O6 Sn1 Sr2 Ti1 (space group I4/m)
functional: DFT-PBE
lattice parameter along the a axis: 5.647 Å
unit-cell parameter c: 8.107 Å
ρ: 5.624 g/cm³
mean distance to the closest neighbouring atom: 2.114 Å
shortest interatomic contact: 1.975 Å

Ga4 Ti5 (space group P63/mcm), V_Ti^0 defect (11-fold site), 36-atom cell, Ga-rich
functional: DFT-r2SCAN
formation energy: 0.6 eV

CsKSnCl6 (space group F-43m), (110) surface, 3.7 Å film
functional: DFT-PBE
mean distance to the closest neighbouring atom: 2.674 Å
slab thickness d between the centres of the outermost atoms: 3.473 Å
shortest interatomic contact: 2.469 Å

As1 Br3 Cl2 Mg4 (space group P-62m)
functional: DFT (LDA)
atomic volume: 25 Å³/atom

ordered Ge0.4Si0.6 (space group P-1), Cu_i^0 defect, 30-atom cell, Ge-rich
functional: AM05
remark: doubtful: it includes the strain energy of another functional's geometry
formation energy: 1.7 eV

ordered Si0.5Ge2.5N4 (space group I-4), Si_Ge^0 defect (site 1 of 2), 28-atom cell
functional: DFT-PBEsol
mean outward NN displacement Δr around the defect: -0.095 Å
maximum host-atom displacement: 0.102 Å

Ge2 Mo1 Si2 Ti1 (space group C2), (100) facet, 4.2 Å film
functional: DFT-PBEsol
density of states within about 0.2 eV of the Fermi energy: 0.488 states/eV per atom

ordered Mg2Si0.25Ge0.75 (space group Pm-3m)
functional: DFT-r2SCAN
compression modulus: 57 GPa

Bi1 Hf1 Zn1 (space group P4/mmm), (110) facet, 6.8 Å film
functional: DFT-r2SCAN
remark: doubtful: the cells may differ in a second way, such as a distortion that only some of them made, so their differences needn't come from the stated change
density of states within about 0.2 eV of the Fermi energy: 0.370 states/eV per atom

Sb2 Th1 (space group P4/nmm), (100) facet, 6.5 Å film
functional: r2SCAN+rVV10
workfunction: 4.2 eV

GaAlNP (space group Pm), C substituting for N (next to 3 Al and 1 Ga), 1 in 8
functional: DFT (LDA)
density of states within about 0.4 eV of the Fermi energy: 0.101 states/eV per atom

C2 Sc1 Ta1 (space group R-3m)
functional: DFT-PBE
lowest optical phonon frequency at Γ (imaginary shown as negative): 181.6 cm-1

Co1 P1 W1 (space group Pnma), (010) facet, 3.8 Å film
functional: DFT (LDA)
remark: doubtful: it includes the strain energy of another functional's geometry
γ_surf: 3.0 J m-2

Ba2YNbO6 (space group Fm-3m), (110) surface, 11.9 Å film
functional: PW91
computed bandgap energy: 2.9 eV
measured: bulk Ba2YNbO6 (Fm-3m): band gap 3.8 eV (powder, diffuse reflectance)

β-Ge3N4, H_i^0 defect, 28-atom cell
functional: PBE+D3
computed largest energy gap near the Fermi level: 1.663 eV
computed electronic gap between occupied and empty levels: 0.000 eV

ordered Mg0.5Zn0.5O (space group P-4m2), H_i^0 defect, 32-atom cell, from the pure elements
functional: PBE+D3
remark: doubtful: it includes the strain energy of another functional's geometry
formation energy: 1.9 eV

Cd2 Hg1 S2 Se1 (space group Cm), (010) facet, 8.3 Å film
functional: DFT-PBE
valence band maximum below the vacuum level: 5.8 eV

ordered Ga0.5Al1.5O3 (space group Cm), F_O defect (site 1 of 6), 1 in 18
functional: DFT-PBEsol
energy of substitution: 2.0 eV

CaTe, (110) film, about 9 Å thick
functional: DFT-HSE06
computed lowest direct band-gap energy E_dir: 2.641 eV

CuGaSe2 (space group P3m1), Sn substituting for Ga, 1 in 9
functional: DFT-PBEsol
density of states within about 0.4 eV of the Fermi energy: 0.161 states/eV per atom

Al1 In2 Sb3 (space group Cm), Ti_In defect (site 4 of 4), 25% Ti
functional: DFT-PBEsol
lattice parameter along the a axis: 14.75 Å
cell parameter along the b axis: 4.483 Å
unit-cell parameter c: 12.79 Å
average of the 4 shortest interatomic distances from the doping site: 2.714 Å
relative change in mean atomic volume: -2.137 %

ScCu3In2O6 (space group C2/m), (010) surface, 9.8 Å film
functional: DFT-PBE
electron affinity χ: 3.7 eV

Zr2Ti2VN5 (space group Imm2), (010) surface, 6.5 Å film
functional: DFT-PBEsol
mean distance to the closest neighbouring atom: 2.084 Å
slab thickness d between the centres of the outermost atoms: 4.527 Å
shortest interatomic contact: 1.915 Å

Hf4ZrS10 (space group C2/m)
functional: PBE+D3(BJ)
remark: doubtful
CBM effective mass: 0.58 m0